Computed values

* Sn$_3$HfZr$_2$O$_9$ (space group Cmmm): SevenNet-0 (machine-learned potential) (remark: without LO-TO splitting) highest optical phonon frequency at Γ 818 1/cm
* NaRb$_3$H$_4$ (space group Pmmm): PBE electron effective mass 0.49 m_e
* HfZr$_2$N$_3$ (space group Cm), +1.2% uniaxial strain along [001]: PET-OMAD-S (machine-learned potential) energy difference ΔE with respect to the unstrained lattice 1.780 meV per atom, uniaxial stress (+ tensile, − compressive) 3.999 GPa
* NbSiC$_2$ (space group P6$_3$mc), at 12 GPa: PBE DOS at the Fermi level 0.432 states/eV per atom
* SrCaCu$_2$O$_4$ (space group P4/mmm), -3% biaxial strain in the (110) plane, other dimensions held: PBEsol calculated VBM–CBM gap 0.00 eV
* Na2TiMoO6 (space group R3), biaxially strained by +3% in the (0001) plane, cell otherwise fixed: PBEsol average nearest-neighbor distance ⟨d$_{NN}$⟩ 1.963 Å, minimum first-shell coordination distance d$_{min}$ of Na 2.510 Å, largest Na–ligand distance in the first coordination shell 2.575 Å
* double perovskite barium zinc tungstate, -2.4% uniaxial strain along [110]: PBEsol crystal density 7.849 g/cm^3, average nearest-neighbor distance ⟨d$_{NN}$⟩ 2.115 Å, minimum first-shell coordination distance d$_{min}$ of O 1.924 Å, largest O–ligand distance in the first coordination shell 2.167 Å, mean transverse normal strain 0.766 %
* LuAuSSe (space group I4$_1$md): PET-MAD-S 1.6 (machine-learned potential) volume 22.4 Å³/atom
* ZnCuS$_2$ (space group P4/nmm), at 2 GPa: rVV10 density of states within about 0.2 eV of the Fermi energy 0.408 states/eV per atom
* PbSc$_2$B$_2$O$_7$ (space group R32), +2% uniaxial strain along [0001]: r2SCAN energy difference ΔE with respect to the unstrained lattice 1.308 meV per atom, uniaxial stress (+ tensile, − compressive) 1.370 GPa
* In2GaAs3 (space group Cc), +1.5% shear strain between [001] and [010]: PBE average nearest-neighbor distance ⟨d$_{NN}$⟩ 2.558 Å, minimum first-shell coordination distance d$_{min}$ of Ga 2.501 Å, largest Ga–ligand distance in the first coordination shell 2.530 Å
* rocksalt rubidium bromide (space group Fm$\bar{3}$m): PBE+D3(BJ)+SOC reciprocal of the direction-averaged inverse hole effective mass 1.457 m_e
* NbZr$_2$TiO$_8$ (space group C2/m): MACE-MPA-0 (machine-learned potential) volume 12.4 Å³/atom
* In2NAs (space group Pmn21), +1.2% biaxial strain in the (001) plane: MACE-MPA-0 (machine-learned potential) energy difference ΔE with respect to the unstrained lattice 2.461 meV per atom, average in-plane stress (tensile positive) 1.499 GPa
* Mo$_3$WS$_8$ (space group Pmm2), +1.6% biaxial strain in the (010) plane: HSE06@PBE calculated minimum direct band gap 1.966 eV
* Ta$_2$O$_5$ (ditantalum pentoxide) (space group Cmmm): PBE volume 13.8 Å³/atom [experiment: Ta2O5 (Pmmm): volume 12.73 Å³/atom (diffraction)]
* NiAl (nickel monoaluminide) (space group P4/nmm): PET-OMat-S (machine-learned potential) volume 12.6 Å³/atom [experiment: NiAl (Pm-3m): volume 11.96 Å³/atom (diffraction)]
* TlGaSe$_2$ (thallium gallium selenide) (space group I222), +3% uniaxial strain along [010]: HSE06@PBE calculated VBM–CBM gap 0.99 eV [experiment: unstrained TlGaSe2 (C2/c): band gap 1.93 eV]
* YAl$_3$N$_4$ (space group P3m1): r2SCAN (remark: doubtful: it includes the strain energy of another functional's geometry) formation energy per atom -1.44 eV per atom
* TaW$_7$N$_8$ (space group Fmm2): PBE (remark: doubtful: it includes the strain energy of another functional's geometry) formation energy per atom -0.22 eV per atom
* GeSi$_2$N$_4$ (space group Cc): HSE06@PBE calculated minimum direct band gap 5.090 eV
* PbSi (space group F$\bar{4}$3m): MS2 volume 30.2 Å³/atom
* InGaTe$_2$, free-standing 2D crystal: PW91 calculated VBM–CBM gap 1.38 eV
* ZrTiPtSe$_6$ (space group R3): rev-vdW-DF2 (remark: doubtful: the gap is so narrow that the bands may be inverted) reciprocal of the direction-averaged inverse hole effective mass 0.257 m_e